{"formula": "trigonal HfSSe", "sg": "P3m1", "case": "under uniaxial strain of +2% in the [112̄0] direction, other dimensions fixed", "xc": "GW (G0W0 from PBE)", "calculated Eg (direct) [eV]": 2.424}
{"formula": "w-BN", "sg": "P6₃mc", "case": "(101̄0) in-plane biaxial strain of +0.5%", "observed": "BN (hexagonal (h-BN), P63/mmc): smallest direct gap = 6.45 eV (film, doped, 300 K, photocurrent excitation spectroscopy)", "xc": "PW91", "calculated Eg (direct) [eV]": 8.286}
{"formula": "trigonal ordered MoS₀.₅Se₁.₅", "sg": "P3m1", "case": "(0001) in-plane biaxial strain of +2%", "xc": "PBE+D3(BJ)", "calculated Eg (direct) [eV]": 1.004}
{"formula": "rock-salt LiBr", "sg": "Fm-3m", "observed": "optical gap = 7.2 eV (lowest absorption peak)", "xc": "GW (G0W0 from LDA)", "calculated Eg (direct) [eV]": 7.221}